crystal  symmetry  system  functional  remark  calculated bandgap energy [eV]  experiment
FePd3Pt5  Imm2  spins alternating (001) planes  DFT-HSE06  -  0.0  -
MnRuIrGa  R3m  -  DFT-HSE06  -  0.0  -
Hg3Bi2S2Cl8  C2/m  -0.8% biaxial strain in the (100) plane  r2SCAN+D3(BJ)  -  3.4  unstrained Hg3Bi2S2Cl8 (C2/m): band gap 3.26 eV (optical measurement)
PbSnS2  Amm2  +2% biaxial strain in the (001) plane  GW (G0W0@r2SCAN)  doubtful: the k-points may have missed a band edge, or a crossing of bands  1.3  unstrained PbSnS2 (Pnma): optical gap 1.05 eV
Cd4MnS4Se  I-4  spins alternating (001) planes  DFT-HSE06  -  2.3  -
VPt  P4/nmm  on the lattice of VNi  DFT (LDA)  -  0.0  -
Ge3Ga2Te6  R-3m  -  r2SCAN+rVV10  -  0.0  -
KRuO3  P21/c  +0.5% biaxial strain in the (001) plane  DFT-PBEsol  doubtful: the cell isn't fully relaxed  0.0  -
Hg2Mg3S4Se  I-4m2  -  DFT-HSE06  -  2.3  -
ordered In0.5Ga0.5P0.5As0.5  Pmm2  -1.6% biaxial strain in the (001) plane  M08-SO  -  2.8  -
ordered Sr0.5Ca0.5MgAg2  Pmm2  +2.4% biaxial strain in the (010) plane  r2SCAN+rVV10  -  0.0  -
Cu2HgZrS2Te2  C2  -2.25% uniaxial strain along [001]  optB88-vdW  -  0.4  -
Co3Ag2Cu2  C2/m  -  DFT-PBEsol  -  0.0  -
Ti2Ni7  Fmmm  -  DFT-HSE06  -  0.0  -
HgRhSi2  P4/nmm  -  v2-sregTM  -  0.0  -
WTeO6  P6/mmm  -  PBE0@PBE  -  2.6  -
MnZn3Te2Se2  Cmm2  -  DFT-HSE06  not the ground state  1.8  -
Li7Ni3  C2/m  on the lattice of Pd7Ni3  DFT (LDA)  -  0.0  -
KNp2Te6  Immm  -  DFT (LDA)  -  0.0  -
W6PtRh  P4/mmm  at 3 GPa  DFT-r2SCAN  -  0.0  -
epsilon-indium(II) selenide  P-6m2  -  DD-r2SCANH  -  1.5  band gap 1.31 eV (4 K, near-band-edge photoluminescence peak)
Co2Ge (dicobalt germanide)  Pnma  -  DFT-r2SCAN  -  0.0  Co2Ge (hexagonal, P63/mmc): band gap 0 eV (metallic, no gap)
NbW3Se7Te  P3m1  -1.5% uniaxial strain along [1-100]  HSE12  -  0.0  -
C14H8N2Se3  Pca21  at 2 GPa  DSH  doubtful: differences from other cells or methods may come from unequal k-meshes, smearings or other settings  2.4  -
HfNAt  Pmmn  -  B3PW91  -  2.3  -
chalcopyrite ZGP  I-42d  +3% uniaxial strain along [110]  MS-PBEl  -  1.4  unstrained ZnGeP2 (I-42d): band gap 2.2 eV
AsSe2  C2/m  at 2 GPa  ωB97X  -  5.0  -
CTe2  Pa-3  -  HISS  -  1.9  -
ordered MgMnS1.5Se0.5  Cm  +3% uniaxial strain along [001], other dimensions held  MS2  -  2.0  -
Sr2RhCdN  P4/mmm  +1% uniaxial strain along [001]  revTPSS  -  0.0  -
C7H4BrNO  P21  at 2 GPa  GW (G0W0@PBEsol)  -  4.6  -
In4AgAl3  P4/mmm  -  HSEsol+SOC  -  0.0  -